DFT results

| compound | space group | case | functional | remark | result | experiment |
|---|---|---|---|---|---|---|
| Ti2Hf2CN | Cmmm | - | DFT (PBEsol) | - | volume per atom 14.0 A^3/atom | - |
| HfZr2S2Se4 | P3m1 | on the lattice of Zr2PtS2Se4 | r2SCAN+rVV10 | - | lowest q = 0 optical phonon frequency ν_opt (minus sign if imaginary) 27.13 cm^-1 | - |
| SnZn2AuSr | I4mm | - | HISS | - | lowest q = 0 optical phonon frequency ν_opt (minus sign if imaginary) 47.76 cm^-1 | - |
| 3R beta-CuCNS | - | -1% uniaxial strain along [11-20] | optPBE-vdW | - | volume per atom 17.6 A^3/atom | unstrained CuCNS (Pbca): volume 16.53 Å³/atom (diffraction) |
| GaZn2Ca3 | P4/mmm | -0.5% biaxial strain in the (100) plane | hybrid DFT (HSE06) | - | computed energy band gap 0.00 eV | - |
| Na2KAsS4 | I-42m | - | r2SCAN+rVV10 | - | volume per atom 25.3 A^3/atom | - |
| ordered Ba0.8Sr0.2Te | R-3m | +2.4% uniaxial strain along [0001] | SevenNet-0 (machine-learned potential) | - | volume per atom 43.0 A^3/atom | - |
| ordered HgSe0.8Te0.2 | R3m | - | DFT (PBEsol) | doubtful: two programs disagree under PBEsol | directionally averaged lattice thermal conductivity κL at 300 K 0.883 W m-1 K-1; basal-plane (⊥ c) lattice thermal conductivity at T = 300 K 0.931 W m-1 K-1; lattice thermal conductivity κL along c at 300 K 0.787 W m-1 K-1; average κL at 300 K (isotopically pure) 0.886 W m-1 K-1 | HgSe0.8Te0.2 (alloy, zincblende, F-43m): thermal conductivity 0.74 W/(m K) (polycrystal, 293 K, lattice part) |
| Ag2LiMg4 | R-3m | - | DFT (PBEsol) | - | formation energy -0.16 eV per atom | - |
| TaFeRh2 | P4/mmm | - | DFT (PBEsol) | - | mass per unit volume 13.45 g/cc; ⟨dNN⟩ 2.673 Å; a-axis lattice constant 3.826 Å; unit-cell parameter c 3.733 Å; mean distance d_avg of the 12 nearest atoms from the Fe site 2.684 Å | - |
| ordered Mg0.5Cd0.25Zn0.25Te | Cm | +1.5% uniaxial strain along [010] | DD-RSH-CAM | - | computed energy band gap 2.69 eV | - |
| ordered GaTe0.25Se0.5S0.25 | Cm | - | r2SCAN+D3(BJ) | - | formation energy -0.62 eV per atom | - |
| FrAsN2 | Fd-3m | - | PET-MAD-S 1.6 (machine-learned potential) | - | volume per atom 17.4 A^3/atom | - |
| ordered Cs0.5Rb1.5Te0.75Se0.25 | Fmm2 | - | SevenNet-0 (machine-learned potential) | - | formation energy -1.05 eV per atom | - |
| TiMgF6 | Fm-3m | - | PET-MAD-S 1.6 (machine-learned potential) | without LO-TO splitting | highest-frequency Γ mode without LO–TO splitting 655 cm^-1 | - |
| Cu2Ir | P-3m1 | - | optB88-vdW | - | volume per atom 13.1 A^3/atom | - |